First-principles data

According to vdW-DF2, Mg<sub>7</sub>Si<sub>4</sub>O<sub>14</sub>(OH)<sub>2</sub> (C2) has a lattice parameter along the a axis of 10.393 Å, a cell parameter along the b axis of 11.831 Å, a cell length c of 5.771 Å and an angle between the a and c axes of 126.35 deg.

At the rVV10 level, Sr2PbO4-type Cd<sub>2</sub>SnO<sub>4</sub> shows an average volume per atom of 13.3 Å³/atom. Experiment gives it a volume of 12.51 Å³/atom (diffraction).